{"formula": "NaAlSi", "sg": "P4/nmm", "case": "at 6 GPa", "xc": "PET-OMAD-S (machine-learned potential)", "volume [Å³/atom]": 18.2, "measured": "NaAlSi (P4/nmm) at ambient pressure: volume 21.03 Å³/atom (diffraction)"}
{"formula": "rock-salt TlCl", "sg": "Fm-3m, #225", "xc": "DFT (PBE)", "volume [Å³/atom]": 35.0, "measured": "TlCl (Pm-3m): volume 29.68 Å³/atom (diffraction)"}
{"formula": "Ti2NbCN2", "sg": "P3m1", "xc": "DFT (PBEsol)", "volume [Å³/atom]": 9.9}
{"formula": "hexagonal WC", "xc": "DFT (PBEsol)", "volume [Å³/atom]": 10.3, "measured": "volume 10.38 Å³/atom (diffraction)"}
{"formula": "RuRh", "sg": "R-3m", "xc": "RPBE", "volume [Å³/atom]": 14.2}
{"formula": "Ag3Ir", "sg": "P-6m2, #187", "xc": "DFT (r2SCAN)", "volume [Å³/atom]": 16.2}
{"formula": "Ti2MoCN2", "sg": "I4/mmm, #139", "xc": "DFT (PBEsol)", "volume [Å³/atom]": 9.6}
{"formula": "hcp Cd", "xc": "PET-OMAD-S (machine-learned potential)", "volume [Å³/atom]": 21.0, "measured": "volume 21.59 Å³/atom (diffraction)"}